Calculated properties

- MgCdSi₂P₄ (I4̄, no. 82), Cd-site Zn, site fraction 1/4: r²SCAN0 calculated largest energy gap near the Fermi level 2.868 eV, calculated energy gap between occupied and unoccupied states 2.868 eV
- KCuZrSe₃ (Cmcm, no. 63): SOGGA calculated largest energy gap near the Fermi level 0.229 eV, calculated energy gap between occupied and unoccupied states 0.229 eV; vs experiment: band gap 0.9 eV (powder, diffuse reflectance)
- Cu₂TlInS₄ (I4̄, no. 82), In-site Ti, site fraction 1/4: hybrid DFT (HSE06) calculated largest energy gap near the Fermi level 0.619 eV, calculated energy gap between occupied and unoccupied states 0.000 eV
- 8H-ZnS (P63mc), I substituting for S (site 1 of 4), 1 in 32: DFT (r2SCAN) (remark: doubtful: the moment doesn't fit the electron count, so bands are partly filled on this k-mesh) calculated largest energy gap near the Fermi level 1.727 eV, calculated energy gap between occupied and unoccupied states 0.000 eV; vs experiment: undoped ZnS (8H, P63mc): band gap 3.83 eV
- Y₃BiO₃ (P1̄, no. 2), O-site Se (site 3 of 3), site fraction 1/12: DFT (r2SCAN) calculated largest energy gap near the Fermi level 0.456 eV, calculated energy gap between occupied and unoccupied states 0.456 eV
- orthorhombic perovskite ScAlO₃, O-site Br (site 1 of 2), site fraction 1/24: DD-RSH-CAM (remark: doubtful: the cell, or its vacuum, may be too small for this result) calculated largest energy gap near the Fermi level 4.783 eV, calculated energy gap between occupied and unoccupied states 2.939 eV, maximum site-projected spin moment 0.329 μ_B
- stishovite (SiO₂), neutral O vacancy, simulation box of 24 atoms: B3LYP calculated largest energy gap near the Fermi level 5.468 eV, calculated energy gap between occupied and unoccupied states 5.468 eV; vs experiment: undoped SiO2 (P42/mnm): optical gap 8.75 eV (single crystal, 290 K, optical absorption threshold)
- GaAl₂As₃ (Pm, no. 6): hybrid DFT (HSE06) calculated largest energy gap near the Fermi level 2.090 eV, calculated energy gap between occupied and unoccupied states 2.090 eV
- anatase TiO₂, Ti-site Pd, with 25% palladium: GW (G0W0 from r²SCAN) calculated largest energy gap near the Fermi level 2.518 eV, calculated energy gap between occupied and unoccupied states 2.518 eV; vs experiment: undoped TiO2 (I41/amd): optical gap 3.2 eV (the edge, not the first allowed direct transition, at room temperature, by optical absorption)
- BaY2O4 (Fd-3m): hybrid DFT (HSE06) calculated largest energy gap near the Fermi level 4.814 eV, calculated energy gap between occupied and unoccupied states 4.814 eV
- epsilon-GaSe: PBEsol+D3(BJ) calculated largest energy gap near the Fermi level 0.879 eV, calculated energy gap between occupied and unoccupied states 0.879 eV; vs experiment: band gap 2.0 eV (300 K)
- α-cristobalite GeO₂ (P4₁2₁2, no. 92): r²SCAN+rVV10 calculated largest energy gap near the Fermi level 4.125 eV, calculated energy gap between occupied and unoccupied states 4.125 eV; vs experiment: GeO2 (rutile, P42/mnm): optical gap 5.35 eV (direct-allowed transition)
- HfTiSi₂O₈ (Cm, no. 8): DFT (PBEsol) calculated largest energy gap near the Fermi level 2.650 eV, calculated energy gap between occupied and unoccupied states 2.650 eV
- CsInBr₃ (R3̄, no. 148), neutral In self-interstitial, simulation box of 30 atoms: hybrid DFT (HSE06) calculated largest energy gap near the Fermi level 0.700 eV, calculated energy gap between occupied and unoccupied states 0.000 eV
- Na4GeO4 (P-1): hybrid DFT (HSE06) calculated largest energy gap near the Fermi level 4.622 eV, calculated energy gap between occupied and unoccupied states 4.622 eV
- Ba2ZrTiO6 (Fm-3m), neutral Cu interstitial, 30-atom cell: GAM calculated largest energy gap near the Fermi level 1.695 eV, calculated energy gap between occupied and unoccupied states 0.000 eV; vs experiment: undoped Ba2ZrTiO6 (alloy, Pm-3m): band gap 3.3 eV (diffuse reflectance)